compound  symmetry  case  method  result  measured
B27 iron monoboride  -  FM ordering  revPBE  density of states within about 0.2 eV of the Fermi level 0.838 states/eV per atom; spin polarisation near the Fermi level -52.15 %; largest spin moment on one atom 1.445 μB  FeB (Pnma): ordered moment = 1.1 μB (for Fe, 4 K, magnetisation)
Zr2InS3  P-3m1  at 0.5 GPa  LDA  density of states within about 0.2 eV of the Fermi level 0.455 states/eV per atom  -
famatinite-type Cu₃AsSe₄  -  +0.75% uniaxial strain parallel to [001]  GGA-PBEsol  density of states within about 0.2 eV of the Fermi level 0.330 states/eV per atom; energy relative to the unstrained cell 0.153 meV/atom; uniaxial stress, positive in tension 0.315 GPa  -
TaNbCN  P6₃mc, #186  -  GGA-PBE  density of states within about 0.2 eV of the Fermi level 0.304 states/eV per atom  -